Computed values

Q: What does SevenNet-0 (machine-learned potential) give for MgYScAl (F-43m)?
A: The average volume per atom is 23.0 Å^3/atom.

Task: estimate the DFT-LDA result for the iron nickel telluride Fe2NiTe3 (R-3c, No. 167) (remark: doubtful: it includes the strain energy of another functional's geometry).
Answer: mixing enthalpy with respect to P63/mmc FeTe and P63/mmc NiTe 5.581 meV/atom

Task: estimate the DFT (PBEsol) result for SnSi3 (R3m) (remark: without LO-TO splitting).
Answer: ω_max(Γ) 464 1/cm

Task: estimate the SCAN+rVV10 result for zincite (ZnO).
Answer: computed VBM–CBM gap 1.13 eV
Measurements on it find a band gap of 3.4 eV (wurtzite, 300 K).

Q: What does r²SCAN0 give for ordered GeS0.5Te0.5 (Cm, No. 8) ((001) plane strained biaxially by -1%)?
A: The computed VBM–CBM gap is 1.28 eV.

Q: What does PET-MAD-S 1.6 (machine-learned potential) give for As1 Bi1 Ca4 Mg2 Sb2 (Pm, No. 6)?
A: The bulk modulus B_0 is 38 GPa.

Q: What does HSE06 hybrid DFT give for the lanthanum copper silver germanide La2CuAgGe2 (P-6m2, No. 187)?
A: The N(E) within ~0.2 eV of E_F is 0.176 states/eV per atom.

Task: estimate the PBEsol+U result for the nickel tin fluoride NiSnF6 (R-3, No. 148) (at p = 5 GPa).
Answer: net magnetic moment μ 0.25 μ_B/atom

Task: estimate the DFT-LDA result for O1 Sb2 Ti1 Zr1 (C2/m, No. 12) (remark: doubtful: it includes the strain energy of another functional's geometry).
Answer: formation enthalpy -1.29 eV/atom

Q: What does DFT (PBEsol) give for the silver mercury scandium selenide AgHg2ScSe4 (I-42m, No. 121)?
A: The hole effective mass m_h* harmonically averaged over directions is 1.433 m0, the G_Hill is 9.96 GPa, the isotropic Young's modulus in the Voigt–Reuss–Hill (VRH) scheme is 28.13 GPa, the elastic stiffness coefficient c11 is 61.17 GPa and the elastic stiffness coefficient c12 is 49.36 GPa.

Task: estimate the r2SCAN meta-GGA result for Hg4 Pb1 Se4 Te1 (I-4m2, No. 119) (remark: without LO-TO splitting).
Answer: ω_max(Γ) 160 1/cm

Q: What does HSE06 hybrid DFT give for ordered Rb0.5Na0.5Ag2AuS2 (C2/m, No. 12)?
A: The computed VBM–CBM gap is 2.48 eV.

Q: What does HSE06 hybrid DFT give for the tantalum titanium molybdenum phosphide TaTiMo2P4 (Amm2, No. 38)?
A: The N(E) within ~0.2 eV of E_F is 0.261 states/eV per atom.

Task: estimate the r²SCAN+D4+SOC result for the mercury phosphide HgP2 (Pna21, No. 33).
Answer: formation enthalpy -0.04 eV/atom

Task: estimate the HSE06 hybrid DFT result for Ba2InGa3 (Cm).
Answer: formation enthalpy -0.52 eV/atom

Task: estimate the r²SCAN+SOC result for Al6 B1 In1 N8 (P3m1, No. 156).
Answer: average volume per atom 10.5 Å^3/atom

Task: estimate the vdW-DF-cx result for the hafnium tantalum gallium antimonide HfTa3Ga4Sb4 (I4mm, No. 107).
Answer: N(E) within ~0.4 eV of E_F 0.530 states/eV per atom

Task: estimate the r2SCAN meta-GGA result for the calcium palladium selenide Ca2PdSe (R-3m, No. 166).
Answer: formation enthalpy -1.33 eV/atom

Q: What does PET-OMat-S (machine-learned potential) give for intermetallic NiIr7 (Fm-3m, No. 225)?
A: The formation enthalpy is 0.04 eV/atom.

Task: estimate the MS-B86bl result for the nickel boride NiB2 (Pmmn, No. 59).
Answer: N(E) within ~0.2 eV of E_F 0.336 states/eV per atom

Task: estimate the PET-MAD-S 1.6 (machine-learned potential) result for Al2 As1 Bi3 Ga1 In1 (Pm, No. 6) (remark: without LO-TO splitting).
Answer: ω_max(Γ) 311 1/cm

Task: estimate the r2SCAN meta-GGA result for the beryllium selenide BeSe (P42/mnm, No. 136).
Answer: formation enthalpy -0.88 eV/atom

Q: What does WC give for Sc4 Se3 Si1 (I4/mmm, No. 139)?
A: The N(E) within ~0.2 eV of E_F is 0.427 states/eV per atom.

Q: What does PET-MAD-S 1.6+D3(BJ) (machine-learned potential) give for the scandium gallium aluminum nitride ScGaAlN3 (I4mm, No. 107)?
A: The lowest q = 0 optical phonon frequency ν_opt (minus sign if imaginary) is 153.4 1/cm.

Task: estimate the PET-OMAD-S (machine-learned potential) result for AgHg2InTe4 (I-42m).
Answer: average volume per atom 33.9 Å^3/atom

Task: estimate the PET-OMat-S (machine-learned potential) result for NbZnPt2 (P4/mmm).
Answer: formation enthalpy -0.36 eV/atom

Q: What does DFT (PBEsol) give for intermetallic Sc6NiRu2Ir3 (C2/m, No. 12)?
A: The N(E) within ~0.4 eV of E_F is 0.350 states/eV per atom.

Q: What does r2SCAN meta-GGA give for Ac1 Hg1 I1 O6 (P312, No. 149)?
A: The formation enthalpy is -1.37 eV/atom.

Q: What does revTPSS give for fluorite CeO2 (+1.5% [001] uniaxial strain)?
A: The average volume per atom is 13.5 Å^3/atom.
Experimentally, unstrained CeO2 (Fm-3m) has a volume of 13.18 Å³/atom (298 K, diffraction).

Task: estimate the r²SCAN+SOC result for M-type LuTaO4 (C2/c) (-2.4% biaxial strain in the (001) plane).
Answer: strain energy per atom 12.14 meV/atom and half-trace of the in-plane stress tensor (compression negative) -7.126 GPa

Q: What does DFT (PBEsol) give for HfTi2CuAu2Al3 (Amm2)?
A: The Debye temperature derived from elastic moduli is 345.9 K.

Q: What does DD-r²SCANH give for rutile GeO2 (sheared by +1.5% between the [001] and [100] axes)?
A: The computed lowest direct band-gap energy E_dir is 4.694 eV.
Measurements on unstrained GeO2 (rutile, P42/mnm) find an optical gap of 5.35 eV (direct-allowed transition).